Formula; Space group; System; Functional; Result; experiment
Br2 C1 La4 O1; P-3m1; -; r2SCAN meta-GGA; formation enthalpy -1.68 eV atom⁻¹; -
B16 Co5(011) surface; Pmma; no spin; r2SCAN meta-GGA; surface energy per unit area 2.46 J/m²; -
Ca3Ga4C6; P6/mmm; spin-orbit: if heavy; r2SCAN meta-GGA; 300 K resistivity of 8-nm-wide square nanowires from r2SCAN, corrected for spin-orbit interaction where applicable 25.6 μΩ cm; -
V2CH; P3m1; -; phonons alone in r2SCAN, at 300 K; mean free path of conduction electrons at room temperature with the r2SCAN meta-GGA 8.6 nm; -
Mg1 O12 Ta7; R3; -; DFT (PBEsol); total magnetic moment per atom 0.00 μ_B/atom; -
Al1 S3 Si1; C2/m; -; r2SCAN meta-GGA; total magnetic moment per atom 0.00 μ_B/atom; -
O3 Ra1 Si1; P-1; -; r2SCAN meta-GGA; formation enthalpy -3.14 eV atom⁻¹; -
Br1 Sb1 Te1; Pnma; -; r2SCAN+D4; "theoretical density 5.48 g cm⁻³; energy above the convex hull of competing phases 11 meV per atom"; -
As1 Ge2 Se2; R-3m; -; r2SCAN+rVV10; V/N 23.3 Å^3/atom; -
metaboric acid; P21; -; r2SCAN meta-GGA; K0 81 GPa; -
Ag1 Cu1 Ga1 Hg1 S4; I-4; wavelength: 1064, thickness: 10; r2SCAN, for the best-conducting or the mean polarisation; lowest plasmon energy for the electric field along the most conductive direction or averaged over directions 1.34 eV; -
CsCl-type ruthenium aluminide; -; -; r2SCAN meta-GGA; K0 222 GPa; bulk modulus 208 GPa (polycrystal, experimental column of Table 8)
Ca2Cu9Au; Immm; -; r2SCAN meta-GGA; r2SCAN resistivity of a square wire of width 8 nm at room temperature 12.6 μΩ cm; -
realgar (tetraarsenic tetrasulfide); -; -; Boltzmann transport at a constant relaxation time (r2SCAN's bands fitted to HSE06's, with spin-orbit coupling); "conductivity mass for p-type doping of 10²¹ cm⁻³ at 600 K 4.28 m_e; S (p-type, 10²¹ cm⁻³, 600 K, constant τ) 138 μV K⁻¹; n-type power factor anisotropy at 600 K (best-axis peak over worst-axis value at the same doping) 2.1; ratio of the maximum p-type power factor along the best axis to the worst-axis power factor at the same carrier concentration and 600 K 2.1; Nv*K* (n-type, n = 10²¹ cm⁻³, T = 600 K) 0.4; Nv*K* (p = 10²¹ cm⁻³, T = 600 K) 0.5"; -
O5 Rb3 Re1; P3121; -; r2SCAN0; total magnetic moment per atom 0.00 μ_B/atom; -
O6 Pd1 Sb4; Fd-3m; -; r2SCAN+rVV10; K0 85 GPa; -
Li1 N4 Ti3; Pm-3m; -; r2SCAN meta-GGA; "root mean square Fermi velocity 7.38 10⁵ m/s; ωp (E ∥ a) 4.77 eV; plasma frequency ωp along b 4.77 eV; unscreened plasma frequency along c 4.77 eV"; -
In1 P1 Rb1; C2/m; -; r2SCAN+rVV10; formation enthalpy -0.51 eV atom⁻¹; -
Mg1 Ni1 O3 Zn1; P3m1; -; r2SCAN meta-GGA; V/N 9.3 Å^3/atom; -
Cs4 S1 Se3 Te2(-111) surface; P1; -; r2SCAN+rVV10; surface energy per unit area 0.29 J/m²; -
V3W6Mo2; C2/m; (401) surface; r2SCAN meta-GGA; surface energy per unit area 3.66 J/m²; -
Bi12 Ir15 S16 Sb5; R3; -; r2SCAN+rVV10; K0 134 GPa; -
Cd1 Ga2 In7 N9 O1; Pmc21; -; r2SCAN meta-GGA; "shear modulus G 59 GPa; elastic modulus 156 GPa"; -
Bi1 In1 Li1 Na1(101) surface; P4/nmm; -; r2SCAN meta-GGA; ionisation energy 3.56 eV; -
As4 Cu1 Ga3 Zn1; P-4m2; temperature: 300; Boltzmann equation in PET-MAD, on a structure that the potential relaxed and DFT didn't; MLIP-BTE average phonon linewidth normalized by frequency at room temperature 9.60 %; -
Ag3GeTe3; R-3; temperature: 300; Boltzmann equation in PET-MAD, on a structure that the potential relaxed and DFT didn't; MLIP-BTE average phonon linewidth normalized by frequency at room temperature 13.82 %; -
CaSc4O6; Cmcm; -; r2SCAN, from the optical spectrum; free-carrier plasma energy 2.92 eV; -
Ni5 Si3; C2/c; -; r2SCAN meta-GGA; "theoretical density 7.02 g cm⁻³; energy above the convex hull of competing phases 27 meV per atom; cohesive energy per atom 5.15 eV atom⁻¹; DOS at EF 0.48 per eV per atom"; -
Pd2Cu5Be5; P4/nmm; -; r2SCAN meta-GGA; "principal plasma energy ratio ħω_p,mid/ħω_p,max 1; flat-surface absorptance averaged over the solar spectrum 15 %; T_vis (daylight, 10 nm thick film) 51 %; −ε1/ε2 at 532 nm 2.23; optical reflectivity at a wavelength of 532 nm 78 %; ΔR between polarizations at 532 nm 1 points"; -
Bi2 F4 Hg2 O4 Ta1; P21/c; -; r2SCAN+rVV10; ΔR between polarizations at 633 nm 45 points; -
Al7 Ge1 Sc3 Zn1; Pmmm; -; r2SCAN meta-GGA; "r2SCAN electron-phonon resistivity at room temperature in the lowest-resistivity direction 9.53 μΩ cm; resistivity anisotropy ρ_max/ρ_min (r2SCAN) 1.24; r2SCAN electron-phonon resistivity at 77 K in the Ziman approximation 1.09 μΩ cm; temperature coefficient of the phonon-limited resistivity at room temperature in r2SCAN 0.393 % per K; Drude relaxation time at room temperature (r2SCAN) 15.4 fs; r2SCAN plasma frequency 5.48 eV"; -
RbNa2Sc(PO4)2; P-3m1; -; r2SCAN meta-GGA; formation enthalpy -2.74 eV atom⁻¹; -